According to hybrid DFT (HSE06), trigonal zinc monosulfide in #156 (+2.4% (0001) biaxial strain, out-of-plane dimension fixed) has a calculated energy gap of 3.15 eV. Experiment gives unstrained ZnS (F-43m) a band gap of 3.7 eV (295 K, optical transmission).
According to DFT-PBEsol, trigonal Zn5CdTe6 in #157 (remark: doubtful) has a total (electronic + ionic) dielectric constant of 11.2.